Simulation summary

compound & symmetry & case & functional & remark & total magnetic moment per atom [μB per atom] & measured \\
\hline
MnFe$_2$Co$_3$ & P4/mmm & - & TM & - & 2.31 & - \\
MnV$_2$S$_6$ & C2/m & - & rev-vdW-DF2 & - & 0.10 & - \\
Sr$_2$MnO$_2$Cl$_2$ & I4/mmm & - & LDA+U & - & 0.71 & - \\
Ru2Ni2GeSi & P4mm & - & DFT-r2SCAN & - & 0.54 & - \\
CuB2O4 & C2/c & - & DFT-PBEsol & not the ground state & 0.14 & - \\
MnZn$_3$Te$_4$ & P-42m & - & revM11 & - & 0.00 & - \\
CGa$_2$Mn$_2$Y & P4/mmm & ε = -3% along [100], all other strain components zero & DFT-PBEsol & - & 0.27 & - \\
MnGa$_4$ & Im-3m & +2% biaxial strain in the (111) plane & DFT-PBEsol & - & 0.00 & - \\
FePt$_2$Rh & I-4m2 & at 4 GPa & DFT-PBEsol & - & 0.86 & - \\
TaNbMn & Imma & - & DFT-PBEsol & - & 0.22 & - \\
rock-salt chromium monocarbide & - & +0.8% biaxial strain in the (110) plane & DFT (LDA) & - & 0.00 & - \\
ScMnNi$_2$ & P4/mmm & - & DFT-HSE06 & - & 1.21 & - \\
FeCoB$_2$ & Imm2 & on the lattice of FeRuB2 & DFT-PBEsol & - & 0.08 & - \\
VRu$_2$Si & Fm-3m & - & DFT-r2SCAN & not the ground state & 0.25 & - \\
MnAgGa & P6$_3$/mmc & on the lattice of MnCuGa & DFT-r2SCAN & - & 1.18 & - \\
TiCoAgCu & F-43m & - & DFT-r2SCAN & - & 0.27 & - \\
Mn$_2$VAl$_3$ & P4/mmm & - & DFT-HSE06 & - & 1.31 & - \\
ordered VS$_{0.5}$Se$_{0.5}$Te & P3m1 & - & DFT (LDA) & - & 0.10 & - \\
FeMoAl & P-3m1 & - & GAM & not the ground state & 0.66 & - \\
CoAu$_2$CuSn$_2$ & Immm & +1.5% uniaxial strain along [100] & DFT-HSE06 & not the ground state & 0.32 & - \\
IrNi$_4$ & I4/m & - & DFT-r2SCAN & - & 0.76 & - \\
CoIrPt$_8$ & P4/m & - & OFR2 & - & 0.33 & - \\
orthorhombic copper metagermanate & - & +1% biaxial strain in the (001) plane & r2SCAN+D3(BJ) & not the ground state & 0.20 & - \\
Er$_2$BiS$_2$ & I4/mmm & - & DFT-PBEsol & doubtful & 1.11 & - \\
Na$_2$Fe$_2$OTe$_2$ & I4/mmm & on the lattice of Na2Fe2OSe2 & DFT-PBEsol & - & 0.86 & - \\
Sc$_5$Co$_4$Ni & P4/mmm & - & r2SCAN+rVV10 & - & 0.12 & - \\
MnNi$_5$ & P4/mmm & - & DFT (LDA) & not the ground state & 0.88 & - \\
TaFePtPd & I-4m2 & +2% biaxial strain in the (001) plane & DFT (LDA) & - & 0.39 & - \\
Cu2NiSnS4 & I-4 & - & TASK & - & 0.25 & - \\
CrW$_3$Sb$_8$ & P422 & - & DFT-HSE06 & not the ground state & 0.44 & - \\
LiRh$_2$NiC & P4/mmm & on the lattice of MgRh2NiC & PBEsol+SOC & - & 0.00 & - \\
cubic BaFeO$_3$ & - & +2.4% biaxial strain in the (111) plane & DFT-r2SCAN & - & 0.80 & unstrained BaFeO3 (cubic perovskite, Pm-3m): saturation moment per atom = 0.7 μB (powder, in a saturating field, magnetisation) \\